CsH (#221) was studied in r2SCAN+rVV10, where its average electron effective mass equals 0.54 m0.
CsCu3Se2 (#164) (element: Cu) was studied in PBEsol, harmonic, where its PBEsol frequency of the lowest zone-center optical mode (imaginary shown as negative) equals 57 1/cm, its PBEsol maximum zone-center phonon frequency without the nonanalytic term equals 341 1/cm, its minimum phonon wavenumber over wave vectors that double the unit cell (DFT-PBEsol, negative when imaginary) equals 20 1/cm, its most negative phonon frequency (PBEsol, 0 if no imaginary modes) equals 0 1/cm, its PBEsol highest phonon frequency ω_max equals 345 1/cm and its average phonon frequency (PBEsol) equals 126 1/cm.
alpha-Cs2MoO4 (#62) was studied in r²SCAN, where its static dielectric constant equals 7.3.
Within r2SCAN+rVV10, Li2CrCl6 (#149) is found to have a density of 2.63 g cm⁻³, an energy relative to competing phases of 83 meV/atom, a crystal binding energy relative to isolated atoms of 3.25 eV per atom and a DOS at the Fermi level of 0.45 per eV per atom.
Ba2Mo3Sb3 (#187) was studied in r2SCAN+rVV10, where its average volume per atom equals 27.8 Å3/atom.
Within HSE06, Hg2(OH)Cl (#11) is found to have a theoretical band gap of 3.18 eV.
Within PBEsol, quasi-harmonic to first order, SrLaAlO4 (#107) is found to have an average linear thermal expansion coefficient at 300 K (PBEsol) of 10.8 ppm/K, a mean linear CTE (300–1000 K, PBEsol) of 12.2 ppm/K and a GGA-PBEsol mean Grüneisen coefficient at 300 K of 1.90. Measurements on SrLaAlO4 (tetragonal, I4/mmm) find a linear thermal expansion coefficient of 10.05 10⁻⁶/K.
KF5 (#44) was studied in r2SCAN+rVV10, where its static dielectric constant equals 10.8.
Within r²SCAN, Ru3AlC (#221) is found to have an average volume per atom of 12.7 Å3/atom.
Li3Bi3Se2S4 (#12) was studied in r2SCAN+rVV10, where its density equals 5.83 g cm⁻³, its energy relative to competing phases equals 11 meV/atom and its crystal binding energy relative to isolated atoms equals 3.36 eV per atom.
Within GGA-PBEsol, La2ON (#166) is found to have a 300 K nanowire resistivity for a square cross section 8 nm on a side of 34.0 μΩ·cm.
Within r2SCAN+rVV10, thenardite (Na2SO4) (Fddd) (remark: without LO-TO splitting) is found to have a maximum zone-center phonon frequency (no LO-TO splitting) of 1153 1/cm. Experiment gives it a highest zone-centre phonon of 1154 cm⁻¹ (thenardite, Raman spectroscopy).